{"compound": "rhombohedral ordered Al0.5Ga0.5F3", "space_group": "R-3, rhombohedral", "method": "MS2", "remark": "doubtful: it includes the strain energy of another functional's geometry", "heat of formation [eV per atom]": -2.96}
{"compound": "monoclinic KH2OCl3", "space_group": "Pc, monoclinic", "method": "MS2", "remark": "doubtful: it includes the strain energy of another functional's geometry", "heat of formation [eV per atom]": -1.02}
{"compound": "Rb4F2BrCl", "space_group": "P4/m", "method": "GGA-PBE", "heat of formation [eV per atom]": -2.19}
{"compound": "Sc4InGa", "space_group": "P-6m2", "method": "MACE-MPA-0 (machine-learned potential)", "heat of formation [eV per atom]": -0.42}
{"compound": "3R-tantalum disulphide", "method": "rev-vdW-DF2", "heat of formation [eV per atom]": -1.20, "measured": "TaS2 (phase not stated): formation enthalpy -354 kJ/mol (298.15 K)"}
{"compound": "cubic NaBa2O6Cl", "space_group": "Fm-3m, cubic", "method": "PBE+D3(BJ)", "heat of formation [eV per atom]": -1.56}
{"compound": "CdHgZn2S4", "space_group": "Cm", "method": "GGA-PBE", "remark": "doubtful: it includes the strain energy of another functional's geometry", "heat of formation [eV per atom]": -0.62}
{"compound": "hexagonal NbSe2 (niobium(IV) selenide)", "space_group": "P6_3/mmc, hexagonal", "method": "PET-MAD-S 1.6 (machine-learned potential)", "remark": "doubtful: it includes the strain energy of another functional's geometry", "heat of formation [eV per atom]": -0.96}
{"compound": "PbCdTe2", "space_group": "R3m", "method": "PBE+D3(BJ)", "heat of formation [eV per atom]": -0.14}
{"compound": "rhombohedral ordered Cd0.5Hg0.5S", "space_group": "R3m, rhombohedral", "method": "GGA-PBEsol", "remark": "doubtful: it includes the strain energy of another functional's geometry", "heat of formation [eV per atom]": -0.42}
{"compound": "trigonal NbNBr", "space_group": "P3m1, trigonal", "system": "isolated sheet, thickness 1 layer", "method": "DFT-LDA", "remark": "doubtful: it includes the strain energy of another functional's geometry", "heat of formation [eV per atom]": -1.09}
{"compound": "monoclinic BiSbTe3", "space_group": "C2/m, monoclinic", "system": "isolated sheet, thickness 1 layer", "method": "PET-OMAD-S+D3(BJ) (machine-learned potential)", "heat of formation [eV per atom]": -0.03}
{"compound": "tetragonal PbSn4Se5", "space_group": "I4/mmm, tetragonal", "method": "PET-OMat-S (machine-learned potential)", "heat of formation [eV per atom]": -0.46}
{"compound": "β-tridymite SiO2", "space_group": "P63/mmc", "method": "GGA-PBE", "remark": "doubtful: it includes the strain energy of another functional's geometry", "heat of formation [eV per atom]": -2.72, "measured": "SiO2 (P3121): formation enthalpy -910.9 kJ/mol, or -3.147 eV/atom (298 K, Kubaschewski thermochemical tables)"}
{"compound": "monoclinic ordered Zr0.25Hf0.5Ti0.25N", "space_group": "Cm, monoclinic", "method": "MACE-MPA-0 (machine-learned potential)", "heat of formation [eV per atom]": -1.78}
{"compound": "quartz-type germanium(IV) oxide", "method": "GGA-PBE", "heat of formation [eV per atom]": -1.60, "measured": "formation enthalpy -132.3 kcal/mol (hexagonal, α-quartz type, 298 K)"}
{"compound": "tetragonal ordered Sn0.5Si0.5O2", "space_group": "I4_1/amd, tetragonal", "method": "SevenNet-0 (machine-learned potential)", "heat of formation [eV per atom]": -2.12}
{"compound": "tetragonal Al2AsPO8", "space_group": "I-4, tetragonal", "method": "revTPSS", "remark": "doubtful: it includes the strain energy of another functional's geometry", "heat of formation [eV per atom]": -2.29}
{"compound": "PbSiGe2", "space_group": "Cm", "method": "DFT-LDA", "heat of formation [eV per atom]": 0.17}
{"compound": "monoclinic ordered W0.5Mo0.5Se2", "space_group": "Pm, monoclinic", "system": "isolated sheet, thickness 1 layer", "method": "PBE+D3(BJ)", "heat of formation [eV per atom]": -0.51}
{"compound": "monoclinic LiCo2S2O2", "space_group": "Cm, monoclinic", "method": "PW91", "heat of formation [eV per atom]": -0.97}
{"compound": "monoclinic SnSSe", "space_group": "P2_1/m, monoclinic", "method": "DFT-LDA", "remark": "doubtful: it includes the strain energy of another functional's geometry", "heat of formation [eV per atom]": -0.44}
{"compound": "PtNiCuAl2", "space_group": "P3m1", "method": "GGA-PBEsol", "heat of formation [eV per atom]": -0.52}
{"compound": "NaTaO3", "space_group": "R3c", "method": "WC", "heat of formation [eV per atom]": -2.69, "measured": "NaTaO3 (orthorhombic perovskite, Pnma): formation enthalpy -1378 kJ/mol (powder, 298 K, oxide melt solution calorimetry with thermochemical cycle)"}
{"compound": "orthorhombic ordered Zn0.5Cd0.5InAlO4", "space_group": "Imm2, orthorhombic", "method": "r²SCAN", "heat of formation [eV per atom]": -2.23}
{"compound": "trigonal Au5CuSn6", "space_group": "P-3m1, trigonal", "method": "PBE+D3(BJ)", "remark": "doubtful: it includes the strain energy of another functional's geometry", "heat of formation [eV per atom]": -0.11}
{"compound": "cubic HfOS (hafnium oxysulfide)", "space_group": "P2_13, cubic", "method": "SevenNet-0 (machine-learned potential)", "heat of formation [eV per atom]": -2.55}
{"compound": "GeSiO4", "space_group": "I41md", "method": "GGA-PBE", "remark": "doubtful: it includes the strain energy of another functional's geometry", "heat of formation [eV per atom]": -2.07}
{"compound": "trigonal ordered Ga0.5Al0.125In0.375Sb", "space_group": "P3m1, trigonal", "method": "MACE-MPA-0 (machine-learned potential)", "heat of formation [eV per atom]": -0.14}
{"compound": "MnP-type iridium monosilicide", "space_group": "Pnma, orthorhombic", "method": "SevenNet-l3i5 (machine-learned potential)", "heat of formation [eV per atom]": -0.70, "measured": "formation enthalpy -129 kJ/mol, or -0.667 eV per atom"}
{"compound": "rhombohedral TiSSe", "space_group": "R3m, rhombohedral", "method": "PET-MAD-S 1.6 (machine-learned potential)", "remark": "doubtful: it includes the strain energy of another functional's geometry", "heat of formation [eV per atom]": -1.25}
{"compound": "tetragonal Ba2BiNbO6", "space_group": "I4/m, tetragonal", "method": "optB88-vdW", "heat of formation [eV per atom]": -2.85}